PBE predicts that a neutral missing manganese atom in L12 MnZn3 (Pm-3m, No. 221) (Mn-rich environment, 32 atoms per supercell) (remark: not the ground state) has a formation energy of 0.64 eV.

RPBE+D3 gives Al5As6Ga2InP2 (Pm, No. 6) (remark: doubtful) an electron effective mass m* of 0.36 m₀.

PBEsol gives the (0 1 0) facet of As4Sr3 (Fdd2, No. 43) (thickness t = 8.9 Å) a conduction band minimum below the vacuum level of 2.67 eV.

PBE gives gallium(III) arsenide (P-3m1, No. 164) an electronic density of states near the Fermi level (within about 0.4 eV) of 0.474 states/eV per atom.

rSCAN gives AlAs5Ga3In2P (P1, No. 1) (remark: doubtful: it includes the strain energy of another functional's geometry) a formation energy referenced to the C2 phases of In2Ga3AlAs6 and In2Ga3AlP6 of 2.385 meV per atom.

PET-OMAD-S (machine-learned potential) predicts that AuCuInLi (F-43m, No. 216) has a formation energy per atom of -0.28 eV per atom.

PBE predicts that fcc copper (remark: doubtful) has an electronic density of states near the Fermi level (within about 0.4 eV) of 0.293 states/eV per atom.

PBEsol predicts that ordered Cd0.4Zn0.6Te (I-4m2, No. 119) has a polycrystalline shear modulus in the Voigt-Reuss-Hill approximation of 19.05 GPa, a Young's modulus (Voigt–Reuss–Hill average) of 50.29 GPa, an elastic stiffness c11 of 76.15 GPa and an elastic stiffness c12 of 24.15 GPa.

BLYP predicts that vacancy-ordered double perovskite cesium hexaiodoplatinate has a polycrystalline shear modulus in the Voigt-Reuss-Hill approximation of 4.85 GPa, a Young's modulus (Voigt–Reuss–Hill average) of 12.72 GPa, an elastic stiffness c11 of 16.00 GPa, an elastic stiffness c12 of 9.00 GPa, an elastic stiffness c44 of 6.03 GPa and a Poisson's ratio from the Hill-averaged bulk and shear moduli of 0.313.

PBE gives the (0 1 0) facet of AlGa5P6 (Cm, No. 8) (thickness t = 11.5 Å) (remark: doubtful: it includes the strain energy of another functional's geometry) a surface energy γ of 0.74 J/m^2.

PBE predicts that the (1 1 0) facet of L10 GaMn (thickness t = 7.7 Å) (remark: doubtful) has a magnetic moment of 1.38 Bohr magnetons per atom.

HSE06@PBE predicts that a 2D sheet of MgO4Sn3 (I4mm, No. 107) (2L) (remark: doubtful) has a conduction band minimum below the vacuum level of 2.44 eV.

r2SCAN gives the (1 1 0) facet of IrLaP (I41md, No. 109) (thickness t = 4.4 Å) an electron work function of 2.83 eV.

BLYP gives the (1 0 0) facet of GeNiPdSi (Pmn21, No. 31) (thickness t = 3.4 Å) an electron work function of 4.24 eV.

r2SCAN predicts that the (0 0 1) facet of rock-salt ytterbium monosulfide (thickness t = 11.3 Å) has a z_max − z_min of the slab's atomic positions of 8.459 Å.

PBE+D3(BJ) predicts that the (0001) facet of α-gallium(III) oxide (R-3c, No. 167) (thickness t = 4.5 Å) has a conduction band minimum below the vacuum level of 4.06 eV. As measured, Ga2O3 (C2/m) has an electron affinity of 4 eV.

PBEsol+D3(BJ) gives BiSbSe3 (R3m, No. 160) an average volume per atom of 26.6 Å³ per atom.

LDA gives a 2D sheet of SSeV (P3m1, No. 156) (2L) an electron work function of 5.21 eV.

LDA gives the (100) surface of HfZrC (Pmn21) (5.0 Å film) a mean NN distance of 2.156 Å, a z_max − z_min of the slab's atomic positions of 3.130 Å and a closest atom–atom distance of 2.126 Å.

PET-OMat-S (machine-learned potential) gives ordered Sn0.5Ge0.25Si0.25 (P3m1, No. 156) a polycrystalline shear modulus in the Voigt-Reuss-Hill approximation of 20.43 GPa, a Young's modulus (Voigt–Reuss–Hill average) of 53.08 GPa, an elastic stiffness c11 of 66.56 GPa, an elastic stiffness c12 of 27.76 GPa, an elastic stiffness c13 of 31.15 GPa and an elastic stiffness c33 of 87.21 GPa.

PBEsol gives Li2Sn5 (P4/mbm, No. 127) a unit-cell parameter a of 10.21 Å and a c-axis lattice parameter of 3.077 Å. Measurements on Li2Sn5 (P4/mbm) find a = 10.274, c = 3.125 Å (diffraction).

revPBE predicts that the (0 1 0) facet of CN3Nb2V2 (Cm, No. 8) (thickness t = 6.1 Å) has an electron work function of 3.41 eV.

LDA gives a 2D sheet of S4Se2Sn3 an ionization potential of 6.70 eV.

HSEsol predicts that Te substituting for Se in a sheet of In2SeS (1 in 9) has a computed widest gap in the density of states around EF of 2.249 eV and a computed E_LUMO − E_HOMO of 2.249 eV.